{"formula": "Hg2CdS3", "sg": "No. 9", "xc": "r²SCAN+rVV10", "shear modulus G [GPa]": 14, "Young's modulus E [GPa]": 39}
{"formula": "CrB-type YCo", "case": "(010) slab", "xc": "r2SCAN", "work function φ [eV]": 3.08}
{"formula": "Li4ScPd3", "sg": "No. 99", "xc": "r2SCAN", "volume per atom [A^3/atom]": 15.5}
{"formula": "ordered Mg0.75Zn0.25Te", "sg": "No. 215", "xc": "DD-r²SCANH with spin-orbit coupling", "DD-r²SCANH direct–fundamental gap difference Eg,dir − Eg [eV]": 0.00}
{"formula": "ScIn3S6", "sg": "I41/amd", "case": "temperature: 900, bands: hse06, carriers: holes, doping: 19", "xc": "strained cells' levels (r²SCAN, without spin-orbit coupling)", "DP constant for holes [eV]": 2.3}
{"formula": "Na2CaBi2Nb4O15", "sg": "Cmc21", "xc": "r2SCAN", "bulk modulus K [GPa]": 91}
{"formula": "Sc2Ti2O7", "sg": "No. 12", "xc": "PBEsol", "volumetric mass density [g/cm³]": 3.47, "energy above the convex hull of competing phases [meV/atom]": 16}
{"formula": "CdI2-type MgI2", "sg": "No. 164", "xc": "HSE06+D3", "volume per atom [A^3/atom]": 32.3, "expt.": "volume = 34.18 Å³/atom (150 K, diffraction)"}
{"formula": "Y4GaTe3", "sg": "No. 13", "xc": "r²SCAN+rVV10, from the optical spectrum", "plasma frequency of the conduction electrons [eV]": 2.99}
{"formula": "CuBe2GaSe4", "sg": "No. 121", "case": "temperature: 300, mass of: Be, mass: 24.3", "xc": "Boltzmann equation in r²SCAN, with Be's mass set to 24.3", "Tr(κph)/3 at room temperature from the phonon Boltzmann equation at the r2SCAN level, with one atomic species assigned a different mass [W/(m K)]": 15.13, "largest eigenvalue of κ_lat (r2SCAN, phonon BTE, T = 300 K, one element's mass altered) [W/(m K)]": 16.01, "lattice thermal conductivity along the least conductive direction at room temperature (BTE, r2SCAN, one element's atomic mass modified) [W/(m K)]": 13.37, "κL,max/κL,min at room temperature (r²SCAN, BTE, mass of one element modified)": 1.20, "isotopically pure average lattice thermal conductivity at room temperature (r2SCAN, BTE, one element's mass changed) [W/(m K)]": 15.63, "mean relative phonon linewidth at room temperature (BTE, r2SCAN, one element's mass changed) [%]": 0.80}
{"formula": "Li2GeO3", "sg": "C2/c", "xc": "HSE06", "ΔHf [eV per atom]": -2.02}
{"formula": "CuHgInTe3", "sg": "No. 8", "xc": "r2SCAN", "computed Kane parameter Ep for the transition across the lowest direct bandgap [eV]": 2.24}
{"formula": "WC-type MoP", "xc": "G0W0@r²SCAN", "G0W0 quasiparticle lifetime of electrons 2 eV above the Fermi level [fs]": 9.3, "inelastic mean free path (IMFP) of 2 eV electrons from G₀W₀ [nm]": 3.5, "inelastic mean free path (IMFP) of 5 eV electrons from G₀W₀ [nm]": 1.3, "quasihole lifetime at 2 eV from one-shot GW [fs]": 9.2, "G0W0 hole inelastic mean free path at 2 eV [nm]": 2.9}
{"formula": "ZrNbN", "sg": "No. 129", "case": "(111) slab", "xc": "r2SCAN", "specific surface energy [J m⁻²]": 2.30}
{"formula": "Mg3Ga2Si2", "sg": "No. 71", "xc": "r2SCAN", "magnetic moment [μ_B/atom]": 0.00}
{"formula": "ordered GaAs0.875P0.125", "sg": "No. 216", "xc": "r2SCAN", "volumetric mass density [g/cm³]": 5.15, "energy above the convex hull of competing phases [meV/atom]": 3, "cohesive energy of the solid [eV per atom]": 3.35}
{"formula": "ZrOTe", "sg": "No. 129", "xc": "r²SCAN+rVV10", "r2SCAN phonon thermal conductivity in the a direction at room temperature from Boltzmann transport theory [W/(m K)]": 13.60, "κph(300 K) parallel to b from the Peierls–Boltzmann equation at the r²SCAN level [W/(m K)]": 13.60, "c-axis lattice thermal conductivity at room temperature from the Boltzmann transport equation with r2SCAN [W/(m K)]": 2.10, "phonon mean free path at 50% cumulative lattice thermal conductivity at room temperature (BTE, r2SCAN) [nm]": 57.1, "average LTC at room temperature excluding isotope scattering, from r2SCAN Boltzmann transport calculations [W/(m K)]": 9.97, "r2SCAN BTE 4ph share of heat-carrying phonon scattering at room temperature [%]": 4.0}
{"formula": "K2PbO3", "sg": "No. 36", "xc": "r²SCAN+rVV10", "ΔHf [eV per atom]": -1.42}
{"formula": "Ca2MgPd2", "sg": "Immm", "xc": "PBEsol", "bulk modulus K [GPa]": 60}
{"formula": "TaZn2", "sg": "No. 194", "xc": "r2SCAN", "magnetic moment [μ_B/atom]": 0.00}
{"formula": "ThB6", "sg": "No. 221", "xc": "anisotropic Eliashberg theory in r²SCAN", "Tc (anisotropic Eliashberg, r2SCAN) [K]": 0.1, "expt.": "superconducting temperature = 0.74 K (CaB6 type)"}
{"formula": "MnGa2", "sg": "No. 2", "xc": "r²SCAN+rVV10", "magnetic moment [μ_B/atom]": 0.00}
{"formula": "Li3AgS2", "sg": "No. 72", "xc": "r²SCAN+rVV10", "volumetric mass density [g/cm³]": 3.14, "energy above the convex hull of competing phases [meV/atom]": 13, "cohesive energy of the solid [eV per atom]": 3.51}
{"formula": "TiWSe", "sg": "No. 129", "xc": "r2SCAN", "computed band gap [eV]": 0.00}